Simulation summary

formula & space group & system & theory & remark & result & experimental value \\
\hline
Fe3Ni5Zn2 & #123 & biaxially strained by -0.75% in the (001) plane & GGA-PBE & - & electronic DOS in a window of about ±0.2 eV centered on the Fermi energy 0.596 states/eV per atom; spin polarization P close to the Fermi level -36.77 %; max. atomic spin moment ms 2.672 μ_B; E_strain 0.908 meV/atom; average in-plane stress (σxx + σyy)/2 (tensile > 0) -1.504 GPa & - \\
InGa3Te4 & #156 & biaxially strained by +2% in the (0001) plane & rev-vdW-DF2 & - & electronic DOS in a window of about ±0.2 eV centered on the Fermi energy 0.029 states/eV per atom & - \\
CoIr2NiSi4 & #6 & pressurized to 12 GPa & WC & - & electronic DOS in a window of about ±0.2 eV centered on the Fermi energy 0.404 states/eV per atom & - \\
Ni4AgCuSn2 & #166 & under uniaxial strain of +2.4% in the [1-100] direction, other dimensions fixed & LDA & - & electronic DOS in a window of about ±0.2 eV centered on the Fermi energy 0.581 states/eV per atom & - \\
L12 PtFe3 & Pm-3m & - & GGA-PBE & - & electronic DOS in a window of about ±0.2 eV centered on the Fermi energy 1.076 states/eV per atom; mean magnitude of the group velocity on the Fermi surface 2.928 10⁵ m/s; spin polarization P close to the Fermi level -63.84 %; max. atomic spin moment ms 2.694 μ_B & ordered moment 2.7 μB (for Fe) \\
PbGeO3 & Pm-3m & - & WC & doubtful & electronic DOS in a window of about ±0.2 eV centered on the Fermi energy 0.025 states/eV per atom & - \\
La2Ag4MgIn & #123 & - & revPBE & - & electronic DOS in a window of about ±0.2 eV centered on the Fermi energy 0.716 states/eV per atom & - \\
Co2NiSi6 & #164 & biaxially strained by -3.6% in the (0001) plane & r²SCAN & - & electronic DOS in a window of about ±0.2 eV centered on the Fermi energy 0.226 states/eV per atom; E_strain 37.94 meV/atom; average in-plane stress (σxx + σyy)/2 (tensile > 0) -12.31 GPa & - \\
KSrNbSbO6 & #216 & - & GGA-PBEsol & - & electronic DOS in a window of about ±0.2 eV centered on the Fermi energy 0.163 states/eV per atom & - \\
SnPt2Te6 & #164 & under uniaxial strain of -1.6% in the [0001] direction & PBE+D3(BJ) & - & electronic DOS in a window of about ±0.2 eV centered on the Fermi energy 0.445 states/eV per atom; E_strain 0.998 meV/atom; uniaxial stress (+ tensile, − compressive) -0.890 GPa & - \\
ZrReS3Te & #156 & - & LDA & - & electronic DOS in a window of about ±0.2 eV centered on the Fermi energy 0.873 states/eV per atom & - \\
NiCuAl2 & R3m & on the lattice of AgCuAl2 & AM05 & - & electronic DOS in a window of about ±0.2 eV centered on the Fermi energy 0.538 states/eV per atom & - \\
GaAl2 & #164 & under uniaxial strain of +3% in the [0001] direction & r²SCAN & - & electronic DOS in a window of about ±0.2 eV centered on the Fermi energy 0.359 states/eV per atom; mean magnitude of the group velocity on the Fermi surface 14.96 10⁵ m/s; E_strain 6.380 meV/atom; uniaxial stress (+ tensile, − compressive) 3.604 GPa & - \\
Zr2PtNi & #38 & biaxially strained by +0.75% in the (001) plane & GGA-PBE & - & electronic DOS in a window of about ±0.2 eV centered on the Fermi energy 0.637 states/eV per atom; mean magnitude of the group velocity on the Fermi surface 3.399 10⁵ m/s & - \\
rock-salt HfC & Fm-3m & - & LAK & - & electronic DOS in a window of about ±0.2 eV centered on the Fermi energy 0.108 states/eV per atom & - \\
BiFeO3 & R3m & at 12 GPa & GGA-PBEsol & - & electronic DOS in a window of about ±0.2 eV centered on the Fermi energy 0.550 states/eV per atom; spin polarization P close to the Fermi level -68.97 %; max. atomic spin moment ms 2.330 μ_B & BiFeO3 (perovskite, R3c) at ambient pressure: ordered moment 3.7 μB (for Fe, neutron diffraction) \\
GaGe2SbTe5 & #156 & - & GGA-PBE & - & electronic DOS in a window of about ±0.2 eV centered on the Fermi energy 0.290 states/eV per atom & - \\
HfZrC2 & #166 & under +1.5% shear between [1-100] and [0001] & r²SCAN & - & electronic DOS in a window of about ±0.2 eV centered on the Fermi energy 0.126 states/eV per atom & - \\
CsCuI3 & #194 & - & GGA-PBEsol & doubtful & electronic DOS in a window of about ±0.2 eV centered on the Fermi energy 0.714 states/eV per atom & - \\
YLuSbBi & R3m & - & r²SCAN & - & electronic DOS in a window of about ±0.2 eV centered on the Fermi energy 0.116 states/eV per atom & - \\
CuPdNiGa & F-43m & - & GGA-PBE & - & electronic DOS in a window of about ±0.2 eV centered on the Fermi energy 0.545 states/eV per atom; mean magnitude of the group velocity on the Fermi surface 5.518 10⁵ m/s & - \\
MnFeCo6 & #123 & pressurized to 6 GPa & GGA-PBE & - & electronic DOS in a window of about ±0.2 eV centered on the Fermi energy 1.492 states/eV per atom; spin polarization P close to the Fermi level 38.44 %; max. atomic spin moment ms 2.301 μ_B & - \\
Ru3SiGe4 & #156 & biaxially strained by -2.25% in the (0001) plane & SCAN & - & electronic DOS in a window of about ±0.2 eV centered on the Fermi energy 0.673 states/eV per atom & - \\
PtMoSi & #189 & pressurized to 3 GPa & GGA-PBE & - & electronic DOS in a window of about ±0.2 eV centered on the Fermi energy 0.587 states/eV per atom & - \\